First-principles data

PBE+D3(BJ) predicts that 3C-SiC in F-43m (+2% uniaxial strain along [110]) has a volume per atom of 10 Å^3/atom. In the lab, unstrained SiC (F-43m) shows a volume of 10.35 Å³/atom (diffraction).
PET-OMAD-S (machine-learned potential) predicts that ordered NaI0.25Br0.75 in Pm-3m has a volume per atom of 28 Å^3/atom.